Calculated properties

Within EAM (force field), Al (Fm-3m) is found to have a shear modulus (Hill average) of 29.43 GPa, a Young's modulus (Hill average) of 78.43 GPa, an elastic constant C11 of 112.7 GPa, an elastic constant C12 of 60.75 GPa and an elastic constant C44 of 32.00 GPa. Measurements on it find a shear modulus of 26.1 GPa (293 K), a Young's modulus of 69 GPa (293 K), a C11 of 108 GPa (fcc, single crystal, 298 K), a C12 of 61 GPa (fcc, single crystal, 298 K) and a C44 of 28 GPa (fcc, single crystal, 300 K, literature measurements).

ordered In<sub>0.6</sub>Sc<sub>0.4</sub>N (#166) was studied in DFT-PBEsol, where its calculated smallest direct gap equals 1.472 eV.

Within r²SCAN+D3(BJ), a two-dimensional (2D) nanosheet of Cd1 Se2 Sn1 (remark: doubtful) is found to have an electron affinity of 3.90 eV.

Mo3 S6 Se2 Ta1 (#156) (-3% equibiaxial strain in (0001)) was studied in PBE+D3(BJ), where its volume equals 17.3 Å³/atom.